cubic AuLi<sub>2</sub>Sb (space group F-43m), +1.5% uniaxial strain parallel to [110] / DFT-LDA / density of states within about 0.2 eV of the Fermi level 0.089 states/eV per atom / energy relative to the unstrained cell 0.596 meV/atom / uniaxial stress, positive in tension 0.821 GPa
orthorhombic Nb<sub>4</sub>ScZrHf<sub>2</sub> (space group Cmm2), Cmm2 chemical order, 0% hetero-pairs / DFT (PBEsol) / density of states within about 0.4 eV of the Fermi level 1.453 states/eV per atom
monoclinic Ga<sub>3</sub>AlS<sub>4</sub>Cl<sub>4</sub> (space group Cm) / HSE06+D3 / calculated band gap 4.62 eV
monoclinic Ta<sub>2</sub>S<sub>5</sub> (space group C2/c) / HSE06 hybrid DFT / calculated band gap 1.02 eV
K2NaUCl6 (space group Fm-3m) / r2SCAN meta-GGA / net moment 0.30 μB per atom
trigonal ZnCdMg<sub>2</sub>S<sub>4</sub> (space group P3m1) / HSE06 hybrid DFT / lattice constant a 4.001 Å / lattice constant c 26.14 Å / density 3.250 g/cm³ / mean distance to the nearest neighbour 2.427 Å / shortest distance from Zn to its first shell of neighbours 2.348 Å / longest distance from Zn to its first shell of neighbours 2.420 Å
monoclinic Zr<sub>2</sub>Hf<sub>3</sub>N<sub>4</sub> (space group C2/m) / MACE-MPA-0 (machine-learned potential) / lowest optical phonon at the zone centre (negative if imaginary) 97.11 cm⁻¹
trigonal Zr<sub>3</sub>TiSSe<sub>7</sub> (space group P3m1) / DFT-LDA / density of states within about 0.4 eV of the Fermi level 0.244 states/eV per atom
PtGe3Ni2Si3 (space group Amm2), at 4 GPa / r2SCAN meta-GGA / longest distance from Ni to its first shell of neighbours 2.766 Å / change in volume -3.780 %
Zr3TaSe8 (space group P2/m) / HSE06 hybrid DFT / density of states within about 0.4 eV of the Fermi level 0.231 states/eV per atom
Mn6NiBi2 (space group P-62m), -2% biaxial strain in the (10-10) plane / r2SCAN meta-GGA / volume 18.4 Å³ per atom
ZrTiGe2O8 (space group I-4), +2.4% biaxial strain in the (001) plane / mBJ / calculated smallest direct gap 3.394 eV
rhombohedral V<sub>2</sub>Zr<sub>2</sub>C<sub>3</sub>N (space group R-3m) / HSE06 hybrid DFT / bulk modulus 283 GPa
MgCdPd4Ga2 (space group P4/mmm) / MACE-MPA-0 (machine-learned potential) / shear modulus (Hill average) 22.98 GPa / Young's modulus (Hill average) 64.69 GPa / Poisson's ratio (Hill average) 0.407 / longitudinal speed of sound in a polycrystal 3.990 km/s / transverse speed of sound in a polycrystal 1.579 km/s / elastic Debye temperature 212.3 K
MnP-type WP / TPSS / volume 14.4 Å³ per atom [experimental value: volume 14.39 Å³/atom (diffraction)]
triclinic C<sub>20</sub>Br<sub>14</sub>N<sub>4</sub> (space group P-1), pressure: 3 GPa / r2SCAN meta-GGA / calculated smallest direct gap 1.359 eV
rhombohedral GaCuSi<sub>2</sub>O<sub>6</sub> (space group R3), biaxially strained by +1% in the (0001) plane / DFT-LDA / mean electron mass 0.38 electron masses
reidite (ZrSiO4) (space group I41/a), -0.75% biaxial strain in the (110) plane / r2SCAN meta-GGA / hole mass (harmonic mean over directions) 1.577 m_e / energy relative to the unstrained cell 1.712 meV/atom / mean in-plane stress, positive in tension -3.363 GPa
rhombohedral Ir<sub>2</sub>Co<sub>7</sub>Y<sub>3</sub> (space group R-3m) / SevenNet-0 (machine-learned potential) (remark: doubtful: the cell is unstable against strain in DFT) / shear modulus (Hill average) 29.61 GPa / Young's modulus (Hill average) 82.36 GPa / elastic constant C11 155.2 GPa / elastic constant C12 114.4 GPa / elastic constant C13 94.61 GPa / elastic constant C33 216.7 GPa
orthorhombic Pu<sub>2</sub>SOF<sub>2</sub> (space group I222) / DFT (PBEsol) / largest spin moment on one atom 4.364 μB / energy relative to the P-4m2 order with 33% unlike pairs -124.1 meV/atom
high-pressure orthorhombic FeP<sub>4</sub> / TASK / mean electron mass 0.55 electron masses
tetragonal Ga<sub>2</sub>TiZn (space group P4/mmm) / HSE06 hybrid DFT / energy of formation -0.41 eV per atom
BaZrV2O8 (space group P-3m1) / r2SCAN meta-GGA (remark: doubtful: two programs disagree under PBEsol) / extinction coefficient at 589 nm 0.000 / extinction coefficient at 193 nm 0.901
tetragonal La<sub>2</sub>SbSe (space group P4/mmm) / DFT (PBEsol) / volume 30.6 Å³ per atom
orthorhombic K<sub>4</sub>Au<sub>2</sub>PBi (space group Amm2), -1% uniaxial strain parallel to [100] / LAK (remark: doubtful) / hole mass (harmonic mean over directions) 1.257 m_e
monoclinic C<sub>4</sub>H<sub>8</sub>CuN<sub>2</sub>O<sub>4</sub> (space group P2<sub>1</sub>/c), pressure: 2 GPa / HSE06+D3 / largest spin moment on one atom 0.709 μB
monoclinic CuP<sub>2</sub>CrSe<sub>6</sub> (space group C2) / r2SCAN+rVV10 / largest spin moment on one atom 3.127 μB
SrBi2TiO6 (space group R3), at 6 GPa / TPSS (remark: doubtful) / mean electron mass 1.48 electron masses
orthorhombic C<sub>2</sub>HCl<sub>5</sub> (space group Pnma), pressure: 1.5 GPa / rVV10 / volume 18.9 Å³ per atom
tetragonal In<sub>2</sub>PdIr<sub>2</sub>MnTi<sub>2</sub> (space group P-4m2) / RPA@r2SCAN / energy of formation -0.53 eV per atom
21H-SiC / r2SCAN+D3(BJ) / mean electron mass 0.47 electron masses [experimental value: SiC (α, P63mc): electron mass 0.6 m_e (averaged effective mass)]
HfZr4N5 (space group I4/mmm), +1.2% biaxial strain in the (001) plane / DFT-LDA / density of states within about 0.2 eV of the Fermi level 0.321 states/eV per atom / energy relative to the unstrained cell 6.860 meV/atom / mean in-plane stress, positive in tension 7.580 GPa